Calculated properties

RhCo<sub>7</sub> (P-6m2) ((11-20) plane strained biaxially by -2.4%) was studied in PET-OMat-S (machine-learned potential), where its strain energy equals 11.07 meV atom⁻¹ and its average in-plane stress (σ<sub>xx</sub> + σ<sub>yy</sub>)/2 (tensile > 0) equals -4.781 GPa.
NiAg<sub>5</sub>In<sub>4</sub> (C2/m) ((001) plane strained biaxially by -1.2%) was studied in r2SCAN+SOC, where its density of states N(E) averaged over approximately E<sub>F</sub> ± 0.2 eV equals 0.399 states/eV per atom.
Within mTASK, RuN3O3I (P63mc) (remark: doubtful) is found to have a directionally averaged hole effective mass (harmonic mean) of 4.346 m0.
An atomically thin sheet of CdSnSeTe was studied in DFT-LDA (remark: doubtful: the gap is so narrow that the bands may be crossed or inverted), where its computed band-gap energy equals 0.12 eV.
HgZn4S2Se3 (R3m) (-2.4% biaxial strain in the (10-10) plane) was studied in GGA-PBEsol, where its volume per atom equals 21.8 Å³/atom.
CaPb<sub>2</sub>O<sub>5</sub> (C2/c) was studied in PET-OMat-S+D3(BJ) (machine-learned potential), where its volume per atom equals 15.6 Å³/atom.
CsMnBr<sub>3</sub> (Pm-3m) was studied in HSE, where its volume per atom equals 31.9 Å³/atom. In the lab, CsMnBr3 (P63/mmc) shows a volume of 32.76 Å³/atom (diffraction).
CoCu<sub>2</sub> (P-3m1) was studied in DFT-LDA, where its density of states N(E) averaged over approximately E<sub>F</sub> ± 0.2 eV equals 0.820 states/eV per atom, its average Fermi velocity equals 3.828 10⁵ m/s, its spin polarization P close to the Fermi level equals -58.61 % and its max. atomic spin moment m<sub>s</sub> equals 1.594 μ_B.
Cu2NCl (P-6m2) was studied in r2SCAN+D3(BJ), where its total magnetic moment per atom equals 0.23 μB per atom.
ZnNbVO<sub>6</sub> (Cm) (uniaxial strain ∥ [100]: -2%) was studied in r²SCAN (remark: doubtful), where its electron effective mass m* equals 2.51 m0.
Within mBEEF, C<sub>6</sub>H<sub>3</sub>F<sub>3</sub> (C2/c) is found to have an electron effective mass m* of 3.25 m0.
Ca<sub>2</sub>AsI (P3m1) (strained +2.25% in shear between [0001] and [1-100]) was studied in DFT-LDA (remark: doubtful), where its electron effective mass m* equals 0.68 m0.
L12 Au<sub>3</sub>Cu (under biaxial strain of +2% in the (111) plane, other dimensions fixed) was studied in GGA-PBEsol, where its computed band-gap energy equals 0.00 eV. In the lab, unstrained Au3Cu (ordered L1_2, Pm-3m) shows a band gap of 0 eV (metallic, no gap).
PtPdAgGa (P4mm) was studied in PET-OMAD-S (machine-learned potential), where its formation energy from the elements equals -0.43 eV per atom.
RbLaAs (Imm2) (fixed KLaAs cell) was studied in r²SCAN, where its mean nearest-neighbour (NN) spacing equals 3.106 angstrom and its mean distance between the Rb site and its first-shell neighbors equals 3.608 angstrom.
Ru<sub>7</sub>Sn<sub>3</sub> (C2/m) was studied in r²SCAN, where its density of states N(E) averaged over approximately E<sub>F</sub> ± 0.2 eV equals 1.061 states/eV per atom.
Ba<sub>4</sub>SrCaN<sub>2</sub>Bi<sub>2</sub> (Cmmm) was studied in SevenNet-0 (machine-learned potential) (remark: without LO-TO splitting), where its highest optical phonon frequency at Γ equals 337 cm-1.
MgLa2CoC (P4/mmm) (at 6 GPa) was studied in r²SCAN, where its density of states N(E) averaged over approximately E<sub>F</sub> ± 0.2 eV equals 0.658 states/eV per atom.
TiVMn<sub>4</sub> (P-3m1) was studied in GGA-PBEsol, where its volume per atom equals 11.8 Å³/atom.
Within r²SCAN, BaCuGa<sub>3</sub> (I4mm) ((001) plane strained biaxially by +0.8%) is found to have a density of states N(E) averaged over approximately E<sub>F</sub> ± 0.2 eV of 0.399 states/eV per atom, a strain energy of 0.771 meV atom⁻¹ and an average in-plane stress (σ<sub>xx</sub> + σ<sub>yy</sub>)/2 (tensile > 0) of 0.636 GPa.
Pd<sub>4</sub>CuAu (C2/m) was studied in GGA-PBEsol, where its volume per atom equals 14.6 Å³/atom.
Y<sub>4</sub>Li<sub>4</sub>Se<sub>3</sub>STe<sub>4</sub> (Pm) was studied in DD-PBE0, where its computed lowest direct band-gap energy E<sub>dir</sub> equals 2.713 eV.
WPt<sub>2</sub>Co (Cmcm) was studied in MACE-MPA-0 (machine-learned potential), where its softest optical mode frequency at q = 0 (negative if unstable) equals 68.57 cm-1.
Cs<sub>3</sub>Na<sub>6</sub>SbAs<sub>2</sub>O<sub>12</sub> (I222) (strained +4.5% in shear between [010] and [001]) was studied in GGA-PBEsol, where its strain energy equals 1.900 meV atom⁻¹ and its shearing stress (τ) equals 0.783 GPa.
Within GGA-PBEsol, PrAuO<sub>3</sub> (R-3c) (fixed PrCuO<sub>3</sub> cell) is found to have a mean nearest-neighbour (NN) spacing of 2.027 angstrom and an Au-site bond length averaged over the 6 nearest neighbours of 1.999 angstrom.
Within HSE, YBiO<sub>2</sub>Se (Cmcm) is found to have a cell parameter a of 5.441 angstrom, a b-axis length of 12.08 angstrom, a length of lattice vector c of 5.435 angstrom, a mass per unit volume of 7.603 g/cm³, a mean nearest-neighbour (NN) spacing of 2.458 angstrom and a shortest O–neighbor distance in the first coordination shell of 2.252 angstrom.
Within PET-OMat-S (machine-learned potential), Mg3Hg2STe4 (R3m) is found to have a stiffness matrix element C44 of 10.97 GPa, a polycrystalline Poisson's ratio ν (Hill average) of 0.343, a polycrystalline longitudinal sound velocity of 3.237 km s⁻¹, a polycrystalline transverse sound velocity of 1.584 km s⁻¹ and a Θ<sub>D</sub> (elastic) of 165.0 K.
Pb3Be3S2Se4 (Cm) was studied in GGA-PBEsol (remark: doubtful), where its electron effective mass m* equals 0.76 m0.
gamma′-Ni<sub>3</sub>Al ((001) plane strained biaxially by +1%) was studied in HSE, where its density of states N(E) averaged over approximately E<sub>F</sub> ± 0.2 eV equals 0.217 states/eV per atom, its spin polarization P close to the Fermi level equals 17.63 % and its max. atomic spin moment m<sub>s</sub> equals 0.575 μ_B. Measurements on unstrained Ni3Al (cubic Cu3Au type (L1_2), Pm-3m) find an ordered moment of 0.075 μB (for Ni, magnetisation).
Within r2SCAN+D3(BJ), C<sub>18</sub>H<sub>10</sub>Cl<sub>2</sub>O<sub>2</sub>Se<sub>2</sub> (P-1) (under 4 GPa pressure) is found to have a maximum first-shell bond length around chlorine of 1.729 angstrom and a volumetric strain of -15.08 %.
Within r²SCAN, W<sub>3</sub>Sn (Pm-3n) is found to have a density of states N(E) averaged over approximately E<sub>F</sub> ± 0.2 eV of 0.509 states/eV per atom, a G<sub>H</sub> of 121.0 GPa, a Hill-averaged Young's modulus of 314.1 GPa, a stiffness matrix element C11 of 485.7 GPa, a stiffness matrix element C12 of 146.9 GPa and a stiffness matrix element C44 of 96.31 GPa.
Within PET-OMat-S (machine-learned potential), 4H-Ge (P6<sub>3</sub>/mmc) is found to have a volume per atom of 24.0 Å³/atom. Experimentally, Ge (Fd-3m) has a volume of 22.64 Å³/atom (298 K, diffraction).